Simulation summary

Compound	Symmetry	Case	Functional	Computed band gap [eV]	measured
AgHg2InS4	I-42m	-	GW (G₀W₀@HSE06)	1.2	-
KV2O4(IO3)3	Ima2	on the r2SCAN structure	G₀W₀@HSE06	3.4	-
Ag2SeO3	P2_1/c	-	GW (G₀W₀@r²SCAN)	3.9	band gap 3.72 eV (powder, diffuse reflectance)
Th2Se5	Pbcn	on the r2SCAN structure	G₀W₀@PBE	1.4	-